SnCdAuCuTe4 (space group I-4)
functional: revPBE0
theoretical bandgap: 0.99 eV

Ga4Ti2Lu (space group I4/mmm), +3.6% axial strain in the [001] direction
functional: DFT-HSE06
theoretical bandgap: 0.00 eV

ZrScN2 (space group C2/m)
functional: DFT-PBEsol
theoretical bandgap: 0.00 eV

Y3HfZr2P6 (space group C2/m)
functional: DFT-PBEsol
theoretical bandgap: 0.00 eV

BiIn6Sb2Te2Se (space group C2/m)
functional: DFT-HSE06
theoretical bandgap: 0.00 eV

SrAgZn (space group Imm2)
functional: HSEsol
theoretical bandgap: 0.00 eV

ordered LiCl0.5Br0.5 (space group I-42d)
functional: DFT-PBEsol
theoretical bandgap: 5.16 eV

SnSi7 (space group Pm), on the lattice of GeSi7
functional: DFT-HSE06
theoretical bandgap: 0.30 eV

BiCdSrF (space group P4/nmm), +1% axial strain in the [110] direction
functional: DSH
theoretical bandgap: 1.05 eV

zinc-blende BP, -1.2% axial strain in the [001] direction
functional: DFT-HSE06
theoretical bandgap: 1.78 eV
observed: unstrained BP (F-43m): band gap = 2.1 eV (indirect)

bulk Janus 3R-MoSSe, +1.5% (0001) biaxial strain, out-of-plane dimension fixed
functional: HSE06+D3(BJ)
theoretical bandgap: 1.12 eV
observed: MoSSe (Janus 1H monolayer, P3m1): optical gap = 1.75 eV (monolayer, 77 K, photoluminescence)

wurtzite MgSe (space group P63mc)
functional: GW (G0W0 from r2SCAN)
theoretical bandgap: 4.49 eV
observed: MgSe (zincblende, F-43m): band gap = 4.0 eV

Sc2GeSe (space group P63/mmc), in the Sc2GeTe lattice
functional: DFT-HSE06
theoretical bandgap: 0.00 eV

Cu5Ag (space group P4/mmm), +1.5% axial strain in the [110] direction
functional: DFT-HSE06
theoretical bandgap: 0.00 eV

CrV7 (space group I4/mmm), (001) in-plane biaxial strain of -1.5%
functional: DFT-r2SCAN
theoretical bandgap: 0.00 eV

L21 AlCo2Nb, +1.5% [001]/[110] shear strain
functional: r2SCAN+rVV10
theoretical bandgap: 0.00 eV